First-principles data

Task: estimate the r²SCAN+rVV10 result for FI3Sn (space group R3m).
Answer: net spin moment 0.00 Bohr magnetons per atom

Task: estimate the r²SCAN+rVV10 result for Cu3KSe2 (space group C2/m).
Answer: effective hole mass m_h* along the direction of largest mass 6.34 m_0, VB1–VB2 splitting at the VBM 0.21 eV, closest approach in energy of the next band to the lowest conduction band in the vicinity of the CBM 0.80 eV, minimum splitting between the top two valence bands near the VBM 0.01 eV, averaged effective mass of the heavier carrier type (electron or hole) 0.67 m_0 and contrast between the preferred directions of electrons and holes 16.8

Q: What does DFT-PBEsol give for MgN3OTi3 (space group P4/mmm)?
A: The ρ(300 K) is 22.7 uOhm cm.

Q: What does DFT (r2SCAN) give for pyrite-type ruthenium ditelluride?
A: The calculated VBM–CBM gap is 0.30 eV.
Experimentally, RuTe2 (Pa-3) has a band gap of 0.39 eV (single crystal, optical absorption).

Q: What does DFT (r2SCAN) give for ordered Ta0.25Nb0.75 (space group Fm-3m)?
A: The volume per atom is 18.0 A^3/atom.

Task: estimate the DFT (r2SCAN) result for FeKSe2 (space group C2/c).
Answer: m_e* 5.03 m_0

Q: What does r²SCAN+rVV10 give for ordered InSe0.5S0.5 (space group R3m)?
A: The m_e* is 0.16 m_0.

Task: estimate the DFT (r2SCAN) result for 2H-LiS2Ta.
Answer: density 6.67 g/cm^3, decomposition energy (negative if stable) -48 meV atom⁻¹ and energy of cohesion 5.31 eV atom⁻¹

Q: What does r²SCAN+rVV10 give for AuLa (space group Cmcm)?
A: The formation energy is -0.87 eV atom⁻¹.

Q: What does DFT (r2SCAN) give for O7PSSc (space group P1)?
A: The volume per atom is 12.6 A^3/atom.

Q: What does DFT (r2SCAN) give for F2RbTl (space group Pmmn)?
A: The minimum optical vibrational frequency is 22 cm⁻¹, the lowest polar phonon frequency is 33 cm⁻¹ and the negative-permittivity bandwidth in the 30–330 cm⁻¹ range is 88 cm⁻¹.

Task: estimate the DFT-PBEsol result for Mo2NaS4 (space group C2/m).
Answer: net spin moment 0.00 Bohr magnetons per atom

Q: What does r²SCAN with spin-orbit coupling give for Br3I3LaNaSn (space group P3)?
A: The r2SCAN+SOC band gap is 2.93 eV.

Q: What does DFT (r2SCAN) give for CaF6Pb2 (space group I4/mmm)?
A: The formation energy is -3.10 eV atom⁻¹.

Q: What does r²SCAN+rVV10 give for CIrLu (space group P4/mmm)?
A: The spin polarization of the current (negative for minority spin) is 0.0 %, the Fermi velocity (RMS average) is 8.35 10⁵ m/s, the ω_p,min over all directions is 4.21 eV, the resistivity × mean free path (ρλ) is 9.3 10⁻¹⁶ Ω m², the ρ_0λ along the optimal transport axis is 4.4 10⁻¹⁶ Ω m² and the resistivity–mean free path product along the least favorable axis is 21.1 10⁻¹⁶ Ω m².

Q: What does DFT (r2SCAN) give for CaIrO3-type sodium magnesium fluoride?
A: The formation energy is -3.48 eV atom⁻¹.
Experimentally, NaMgF3 (Pnma) has a formation enthalpy of -1716 kJ/mol, or -3.557 eV/atom (298 K).

Q: What does DFT-PBE give for BaRhBi3 (space group I4mm)?
A: The net spin moment is 0.00 Bohr magnetons per atom.

Q: What does hybrid DFT (HSE06) give for ordered Rb0.5Na0.5Br3 (space group P2/m)?
A: The calculated VBM–CBM gap is 3.08 eV.

Q: What does DFT-PBEsol give for AuFe3N (space group Pm-3m)?
A: The phonon-limited resistivity along the most conductive direction at 300 K is 32.95 uOhm cm, the average current spin polarisation with electron–phonon scattering alone is 52 %, the magnitude of the mean phonon-limited current spin polarization is 52 % and the highest spin polarisation of the phonon-limited conductivity along any direction is 52 %.

Task: estimate the DFT-PBEsol result for the (331) facet of AlGe2Nb12Te (space group Fm-3).
Answer: γ_surf 2.13 J/m^2

Q: What does Boltzmann equation in r²SCAN give for Rh2O3(II)-type gallium oxide?
A: The fraction of the phonon thermal conductivity carried by interband tunneling at 300 K (r2SCAN BTE) is 7 %, the r²SCAN-calculated mean κ_ph at 300 K is 9.49 W/(m·K), the lattice thermal conductivity anisotropy ratio κ_max/κ_min at 300 K (BTE, r2SCAN) is 1.13, the lowest directional κ_L at 300 K (r2SCAN, phonon BTE) is 8.94 W/(m·K) and the mean phonon Γ/ω at 300 K (r2SCAN BTE) is 2.1 %.
When Ga2O3 (β, C2/m) is measured, the thermal conductivity is 0.2 W/(cm K).

Q: What does r²SCAN+rVV10 give for scandium oxysulfide (space group P6_3/mmc)?
A: The volume per atom is 13.4 A^3/atom.
As measured, it has a volume of 13.43 Å³/atom (diffraction).

Q: What does DFT (r2SCAN) give for AlRhV2O8 (space group Cm)?
A: The calculated min. direct gap is 1.32 eV.

Q: What does Boltzmann equation in PET-MAD, on a structure that the potential relaxed and DFT didn't give for Co2O4Sr (space group P2_1/m) (temperature: 300)?
A: The proportion of lattice thermal conductivity due to interband phonon tunnelling at 300 K (Boltzmann transport, machine-learned interatomic potential) is 1 %, the four-phonon scattering fraction for heat-carrying phonons at 300 K (BTE, MLIP) is 3 % and the MFP below which phonons contribute 50% of κ_lat at 300 K (ML potential, BTE) is 23.1 nm.